Simulation summary

formula & space group & system & functional & remark & result & lab value \\
\hline
C$_{14}$H$_{14}$N$_{4}$O$_{6}$ & P-1 & - & rVV10 & - & volume 9 Å³/atom & volume 9.12 Å³/atom (100 K, diffraction) \\
InGa3P2Sb2 & Cmm2 & +1.5% uniaxial strain along [100] & B3PW91 & - & computed band gap 0.9 eV & - \\
Cu6Pd2Sn3Sb & Pmm2 & - & PBEsol & - & formation energy 0.0 eV/atom & - \\
Ga$_{8}$N$_{3}$As$_{4}$Sb & P3m1 & - & MACE-MPA-0 (machine-learned potential) & - & elastic constant C44 26.76 GPa; Poisson's ratio (Hill average) 0.348; longitudinal speed of sound in a polycrystal 4.234 km/s; transverse speed of sound in a polycrystal 2.043 km/s; elastic Debye temperature 253.9 K & - \\
CS$_{2}$ & Cmce & P = 4 GPa & HSE06+D3 & - & longest distance from S to its first shell of neighbours 1.538 Å; change in volume -30.63 % & - \\
Sc6AlN7 & I4/mmm & - & optB88-vdW & doubtful: it includes the strain energy of another functional's geometry & formation energy -2.3 eV/atom & - \\
rhodium silicide (RhSi) & C2/m & - & r²SCAN & - & density 8.364 g/cm³; mean distance to the nearest neighbour 2.425 Å; lattice constant a 8.526 Å; lattice constant b 3.016 Å; lattice constant c 4.165 Å; β of the conventional cell 103.8 ° & RhSi (cubic, P213): density 8.513 g/cm³ \\
Cs$_{3}$RbOI$_{2}$ & Immm & (001) biaxial strain, ε = -1% & r²SCAN & - & computed smallest direct gap 1.202 eV & - \\
tantalum cobalt sulfide (TaCoS$_{5}$) & Cmcm & - & rVV10 & - & density of states within about 0.4 eV of the Fermi level 0.769 states/eV per atom; shear modulus (Hill average) 17.60 GPa; Young's modulus (Hill average) 47.18 GPa; Poisson's ratio (Hill average) 0.340 & - \\
SnSSe & P6$_{3}$mc & (0001) biaxial strain, ε = +2% & rev-vdW-DF2 & - & lowest optical phonon at the zone centre (negative if imaginary) 24.69 cm⁻¹ & - \\
CHN$_{5}$O$_{3}$ & Cc & -0.8% axial strain in the [001] direction & r2SCAN+rVV10 & - & computed smallest direct gap 3.479 eV & - \\
TlPtSbO6 & P312 & - & vdW-DF2 & doubtful: the gap is so narrow that the bands may be crossed or inverted & computed smallest direct gap 0.541 eV & - \\
Mn$_{2}$CoS$_{2}$O$_{4}$ & Cm & +0.8% axial strain in the [010] direction & rev-vdW-DF2 & - & net magnetic moment 0.6 μB/atom & - \\
Ca2CoNi3 & C2/m & - & PET-OMat-S (machine-learned potential) & - & shear modulus (Hill average) 39.50 GPa; Young's modulus (Hill average) 103.3 GPa; highest zone-centre vibration of the computed cell 258.1 cm⁻¹; Poisson's ratio (Hill average) 0.308; longitudinal speed of sound in a polycrystal 5.011 km/s; transverse speed of sound in a polycrystal 2.641 km/s & - \\
magnesium chromium tantalum nitride (Mg$_{2}$CrTaN$_{4}$) & P2/m & uniaxial [100] strain of +1.5%, laterally clamped & HSE06 & - & computed band gap 1.6 eV & - \\
intermetallic Ni$_{2}$PdSn$_{2}$ & P3m1 & (0001) biaxial strain, ε = +1% & r²SCAN & - & volume 17 Å³/atom & - \\